Calculations on monoclinic MoCr3B4 (Pm) with PET-OMat-S (machine-learned potential) yield a polycrystalline shear modulus in the Voigt-Reuss-Hill approximation of 174.4 GPa, an E_Hill of 432.6 GPa, a Poisson's ratio (Hill) of 0.240, a longitudinal wave speed cL in a polycrystal of 8.623 km s⁻¹, a polycrystalline transverse sound velocity of 5.041 km s⁻¹ and a Debye temperature from elastic constants of 802.2 K. With r2SCAN, we obtain for trigonal Mn2FeCoNi2 (P3m1) a volume per atom of 12.0 Å3/atom. Calculations on Y3GaSe4S2 (P1) with PET-OMat-S (machine-learned potential) yield a volume per atom of 25.3 Å3/atom. Calculations on hexagonal CaBi2HfO6 (P-6m2) with HSE06 yield a lattice parameter along the a axis of 3.759 Å, a c of 12.71 Å, a calculated density of 7.820 g/cc and an avg. NN distance rNN of 2.148 Å. With SevenNet-0 (machine-learned potential), we obtain for KScTe2 (P63/mmc) a polycrystalline shear modulus in the Voigt-Reuss-Hill approximation of 11.29 GPa, an E_Hill of 29.30 GPa, a C11 of 41.68 GPa, a C12 of 17.49 GPa, a C13 of 16.66 GPa and a C33 of 33.91 GPa. Calculations on hexagonal ordered Ta0.375Nb0.625N (P-6m2) (P-6m2 order with 19% unlike pairs) with LDA (remark: doubtful: it includes the strain energy of another functional's geometry) yield a ΔHf of -1.56 eV per atom. Calculations on orthorhombic SiO2 (P212121) (+1% biaxial strain in the (010) plane) with non-SCC DFTB (tight binding) yield an elastic strain energy of 0.366 meV atom⁻¹ and a half-trace of the in-plane stress tensor (compression negative) of 0.440 GPa. Calculations on 3R-MoSe2 (R3m) with rVV10 yield a volume per atom of 21.3 Å3/atom. Experimentally, unstrained SnGa4S7 (Pc) has a volume of 22.91 Å³/atom (293 K, diffraction). Calculations on monoclinic SnGa4S7 (Pc) (+2% biaxial strain in the (001) plane) with r2SCAN yield a volume per atom of 24.2 Å3/atom. Calculations on SnGe2O6 (P-31m) with MACE-MPA-0 (machine-learned potential) yield a volume per atom of 10.5 Å3/atom. With PBEsol, we obtain for triclinic Zn3CdHg2S6 (P1) a K0 of 69 GPa. Calculations on hexagonal ZrPtAl (P-62m) (-2% uniaxial strain along [1-100]) with PBEsol yield a volume per atom of 17.4 Å3/atom. Calculations on BaSn2Te3 (P-3m1) with PBEsol yield a volume per atom of 34.7 Å3/atom. Calculations on gray tin (Sn) with MS2 yield an electronic DOS in a window of about ±0.2 eV centered on the Fermi energy of 0.037 states/eV per atom. When CaO (Fm-3m) is measured, the volume is 13.95 Å³/atom (298 K, diffraction). Calculations on cubic CaO (Pm-3m) with r2SCAN yield a volume per atom of 12.2 Å3/atom. With PBEsol, we obtain for monoclinic LaAlTiO5 (C2/c) (on the lattice of LaAlSiO5) a calculated energy band gap of 3.59 eV. With PBEsol, we obtain for Cu3TeF8 (C222) a calculated density of 4.314 g/cc, an avg. NN distance rNN of 2.044 Å, a lattice parameter along the a axis of 5.559 Å, a unit-cell edge length b of 9.892 Å, a c of 6.584 Å and a mean distance between the copper site and the 6 closest atoms of 2.192 Å. With vdW-DF-cx, we obtain for MgCd2SSe2 (P3m1) (remark: doubtful: the gap is so narrow that the bands may be inverted) a CBM effective mass of 0.20 m_e. Calculations on tetragonal V2Ir3Zn (P4/mmm) (at 4.5 GPa) with rSCAN yield an electronic DOS in a window of about ±0.2 eV centered on the Fermi energy of 0.851 states/eV per atom. With HSE06, we obtain for Cu7Cd (Fm-3m) a K0 of 114 GPa. Calculations on tetragonal CaLaIr4As4 (P4/mmm) (+1.5% biaxial strain in the (001) plane) with PBEsol yield a volume per atom of 19.0 Å3/atom. With MACE-MPA-0 (machine-learned potential), we obtain for V3NbHf2N6 (P3m1) a ΔHf of -1.26 eV per atom. With PBEsol, we obtain for Pb4MgS3Se2 (I4mm) (+3% shear strain between [100] and [001]) a CBM effective mass of 0.24 m_e. Calculations on orthorhombic CoIrNiAl (Pmmm) with PBEsol (remark: without LO-TO splitting) yield a maximum zone-center phonon frequency (no LO-TO splitting) of 342 cm^-1. With HSE06+D3, we obtain for tetragonal CHN (I4mm) (at 1 GPa) a volume per atom of 12.4 Å3/atom. With MACE-MPA-0 (machine-learned potential), we obtain for CoNi4Ru2Al4 (P3m1) (+0.75% shear strain between [11-20] and [1-100]) an elastic strain energy of 0.119 meV atom⁻¹ and a stress in shear of 0.393 GPa. Calculations on monoclinic Na2In2S3Te (C2) with AM05 yield a CBM effective mass of 0.27 m_e. With PET-OMat-S+D3(BJ) (machine-learned potential), we obtain for tetragonal LuAgSe2 (P-421m) (remark: without LO-TO splitting) a maximum zone-center phonon frequency (no LO-TO splitting) of 202 cm^-1. Calculations on rhombohedral Al2B3P4As (R3m) (-3% biaxial strain in the (0001) plane) with SevenNet-l3i5 (machine-learned potential) yield a volume per atom of 14.4 Å3/atom. Calculations on tetragonal La6Sn3S2 (I4/mmm) with HSE06 yield an electronic DOS in a window of about ±0.4 eV centered on the Fermi energy of 0.472 states/eV per atom. Calculations on tetragonal Ta3PdPt2 (P4/mmm) with EAM (force field) (remark: doubtful: it relaxed to a cell whose proportions differ from the given one's by over 8%) yield a lowest optical phonon frequency at Γ (imaginary shown as negative) of 34.76 cm^-1. Calculations on tetragonal SrAuPb2Ge (I4mm) with r2SCAN yield a calculated energy band gap of 0.00 eV.